At the RPBE level, Ga$_{2}$AlP$_{2}$Sb (P3m1) shows a theoretical gap between the highest occupied and lowest unoccupied levels of 0.000 eV.

According to GGA-PBEsol, orthorhombic tridymite (SiO$_{2}$) (C222$_{1}$) has a lattice parameter a of 4.982 Å, a b-axis length of 8.839 Å, a unit-cell edge length c of 8.312 Å, a density of 2.181 g/cm3, a ⟨d$_{NN}$⟩ of 1.615 Å and a minimum interatomic distance of 1.610 Å. When SiO2 (C2221) is measured, a = 5.034, b = 8.755, c = 8.212 Å (diffraction, on the paper's own axes) and the density is 2.26 g/cm³ (α-tridymite).

At the GGA-PBEsol level, TaVTi2O8 (Immm) (remark: doubtful: it includes the strain energy of another functional's geometry) shows an alloy formation enthalpy from the Cmmm parent compounds TaTiO$_{4}$ and VTiO$_{4}$ of -56.58 meV/atom.

According to PBE0@PBE, the (100) surface of HfNbNO3 (P21) (9.9 Å film) has a theoretical band-gap energy of 4.80 eV.

At the GGA-PBEsol level, the (11-20) surface of Zr2CS MAX phase (P63/mmc) (5.1 Å film) shows a surface energy σ of 2.43 J m⁻².

According to GGA-PBE, RbNaTa4O12 (F-43m) (remark: doubtful: the cell and its end members may not have kept one structure) has an alloy formation enthalpy from the Fd$\bar{3}$m parent compounds RbTa$_{2}$O$_{6}$ and NaTa$_{2}$O$_{6}$ of 0.154 meV/atom.

According to GGA-PBEsol, the (010) surface of Li2TaNbO6 (Amm2) (13.1 Å film) has a theoretical band-gap energy of 3.40 eV.

According to BLYP, the (010) surface of CoAuSi2 (Pmn21) (11.0 Å film) (remark: doubtful: it includes the strain energy of another functional's geometry) has a surface energy σ of 0.59 J m⁻².

At the LDA level, a free-standing 2D crystal of Ga$_{2}$TeSe (R3m) (4L) (remark: doubtful) shows an IP of 4.54 eV.

At the PET-OMat-S (machine-learned potential) level, Ta$_{3}$NbC$_{2}$ (P2/m) shows an arithmetic mean of the Voigt and Reuss shear moduli of 107.3 GPa, a VRH Young's modulus of 277.9 GPa and a Poisson's ratio from the Hill-averaged bulk and shear moduli of 0.295.

According to SevenNet-l3i5 (machine-learned potential), the (110) surface of InGaAlP3 (C2221) (5.3 Å film) has a surface energy σ of 0.76 J m⁻².

According to SevenNet-0 (machine-learned potential), the Co(001) surface (Fd$\bar{3}$m) (t$_{film}$ = 5.9 Å) has a surface energy σ of 2.29 J m⁻². When Co (Fm-3m) is measured, the mean surface energy is 2.282 J/m² (high temperature, near melting point).

At the MACE-MPA-0 (machine-learned potential) level, the (11-20) surface of Pb2SeTe (R-3m) (4.5 Å film) shows a surface energy σ of 0.16 J m⁻².

At the GGA-PBEsol level, CoAg (R$\bar{3}$m) shows a lattice parameter a of 2.672 Å and a unit-cell edge length c of 13.34 Å.

According to LDA, a substitutional Ir impurity in fcc Pd (on 1 of 27 sublattice sites) (remark: doubtful) has a density of states within about 0.4 eV of the Fermi energy of 1.571 states/eV per atom.

At the MACE-MPA-0 (machine-learned potential) level, neutral O at an interstitial site in InGa$_{2}$NAs$_{2}$ (P3m1) (24-site supercell, all Δμ = 0 relative to the elemental phases) shows a formation energy E$_{f}$ of -1.08 eV.

According to HSE06+D3(BJ), a neutral O monovacancy (4-fold site) in Na$_{3}$BiO$_{4}$ (P2/c) (32-atom simulation cell) (remark: doubtful) has a theoretical largest energy gap near the Fermi level of 1.501 eV. In the lab, undoped Na3BiO4 (monoclinic, P2/c) shows a band gap of 2.61 eV (powder).

At the r²SCAN level, WSSe (P$\bar{3}$m1) shows an electron effective mass of 0.54 m₀.

At the GGA-PBE level, alpha-Mg3Bi2 (P-3m1) shows a V/N of 29.1 Å³/atom.

According to RPBE, Al substituting for Ge in MnNiGe (P63/mmc) (under -2% of biaxial strain in the (0001) plane (on the ordered crystal's own axes), 25% Al) has a density of states within about 0.4 eV of the Fermi energy of 0.665 states/eV per atom, a near-E$_{F}$ spin polarization of -21.81 %, a total spin magnetic moment of the cell of 12.06 μB and a largest on-site spin moment of 2.988 μB.

At the r²SCAN level, a neutral W monovacancy (site 1 of 2) in TaW$_{2}$Mo$_{2}$C$_{5}$ (P3m1) (40-atom simulation cell) shows a mean radial displacement of the defect's first coordination shell (positive outward) of 0.105 Å and a maximum host-atom displacement of 0.129 Å.

At the GGA-PBEsol level, the MgHgZnS$_{3}$(11$\bar{2}$0) surface (P3m1) (t$_{film}$ = 4.0 Å) shows an IP of 6.35 eV.

At the LDA level, N incorporated on the O sublattice (site 4 of 8) in Cd$_{3}$Ga$_{2}$SnO$_{8}$ (Cm) (6.25% N-doped) shows a total spin magnetic moment of the cell of 1 μB and a largest on-site spin moment of 0.395 μB.

At the LAK level, a neutral Mo vacancy in Ti2NbMoN4 (P-3m1) (32-atom cell, from the pure elements) (remark: doubtful: it includes the strain energy of another functional's geometry) shows a formation energy E$_{f}$ of 1.85 eV.